Formula, Symmetry, Case, Theory, Remark, Result, experimental value
Zr3CN, R3c, -, LAK, -, N(E) within ~0.2 eV of E_F 0.733 states/eV per atom, -
MoOS, F-43m, +3.6% shear strain between [001] and [110], PBE0@PBE, -, maximum spin magnetic moment on a single atom 1.699 μ_B, -
merenskyite (palladium ditelluride), -, +2% biaxial strain in the (0001) plane, MACE-MPA-0 (machine-learned potential), -, atomic volume 25.9 Å^3/atom, "unstrained PdTe2 (P-3m1): volume 23.90 Å³/atom (113 K, diffraction)"
orthorhombic TBCCO-2201, Cmce, -1.6% biaxial strain in the (001) plane, PET-MAD-S 1.6 (machine-learned potential), -, atomic volume 15.7 Å^3/atom, unstrained Tl2Ba2CuO6 (Cmce): volume 15.87 Å³/atom (diffraction)
wurtzite zinc monoxide, P63mc, -2% uniaxial strain along [1-100], DFT (LDA), -, electron effective mass m* 0.15 m_e, "unstrained ZnO (wurtzite, P63mc): electron mass 0.24 m_e"
C14 TaMn2, -, -, DFT (LDA), -, net magnetic moment μ 0.00 Bohr magnetons per atom, -
TiTaCo6, P4/mmm, -, EAM (force field), -, elastic constant C44 99.20 GPa, -
AuGaSTe, Fmmm, on the lattice of InGaSTe, DFT (r2SCAN), -, avg. NN distance r_NN 2.729 Å; average of the 4 shortest interatomic distances from the Au site 2.556 Å, -
SnSe2, I-42d, on the lattice of SnS2, WC, doubtful: it relaxed to a cell whose proportions differ from the given one's by over 8%, calculated band gap 0.56 eV, "unstrained SnSe2 (P-3m1): band gap 1.2 eV (300 K, optical absorption)"
InAlAsP, Pmm2, -, MACE-MPA-0 (machine-learned potential), -, ΔE_f -0.38 eV atom⁻¹, -
Mn2SbPb, P-6m2, +2% biaxial strain in the (0001) plane, PET-OMat-S (machine-learned potential), -, E(ε) − E(0) 6.322 meV/atom; average in-plane stress (σ_xx + σ_yy)/2 (tensile > 0) 2.345 GPa, -
BaSrSb4O12, P2/m, -, DFT (PBEsol), -, electron effective mass m* 0.41 m_e, -
GaBP2, P3m1, -, DFT (PBE), -, B_0 103 GPa, -
SnGeTe4, -, nanosheet, DFT (PBE), -, avg. NN distance r_NN 2.866 Å; vertical distance between the top and bottom atoms 3.578 Å; unit cell dimension a 3.955 Å; cell parameter along the b axis 6.960 Å; average of the 3 shortest interatomic distances from the Te site 2.898 Å, -
Pb6PAs3, R-3m, +1.5% biaxial strain in the (0001) plane, rev-vdW-DF2, "doubtful: the k-mesh, or the interpolation on it, may be too coarse", N(E_F) 0.184 states/eV per atom, -
InAl3O6, C2/m, -, DFT (LDA), doubtful, directionally averaged hole effective mass (harmonic mean) 1.329 m_e, -